Calculated properties

We ran r²SCAN on cubic RbTlCa$_2$F$_6$ (Fm-3m, #225) and found that its V/N is 18 Å³ per atom.
When hexagonal CrPS$_3$ (P6$_3$, #173) is calculated with GGA-PBE, the V/N is 20 Å³ per atom.
We ran r²SCAN+rVV10 on tetragonal CuZnPS$_4$ (I-4, #82) and found that its V/N is 20 Å³ per atom.
When KLiCd2Bi2 (Amm2) is calculated with r²SCAN, the V/N is 32 Å³ per atom.
We ran r²SCAN on rhombohedral KPaF$_6$ (R3, #146) and found that its V/N is 20 Å³ per atom.
We ran r²SCAN on ThVO4F (Pnma) and found that its V/N is 16 Å³ per atom.
We ran r²SCAN on La2Ni2I (P-6m2) and found that its V/N is 26 Å³ per atom.
We ran r²SCAN on triclinic KHSeO$_3$ (P-1, #2) and found that its V/N is 14 Å³ per atom.
We ran r²SCAN+rVV10 on Mg2PtSi (P63/mmc) and found that its V/N is 17 Å³ per atom. In the lab, it shows a volume of 16.73 Å³/atom (diffraction).
When tetragonal Li$_4$Tl$_2$BiSb (P4/mmm, #123) is calculated with GGA-PBE, the V/N is 23 Å³ per atom.
When hexagonal HfOS (P6$_3$mc, #186) is calculated with r²SCAN+rVV10, the V/N is 17 Å³ per atom.
We ran r²SCAN+rVV10 on hexagonal Na$_6$LiSe$_3$Cl (P6$_3$mc, #186) and found that its V/N is 23 Å³ per atom.